PBEsol run on w-BN (space group P63mc), at 6 GPa finished: mean atomic volume = 5.8 Å³/atom; vs experimental value: BN (F-43m) at ambient pressure: volume = 5.91 Å³/atom (diffraction)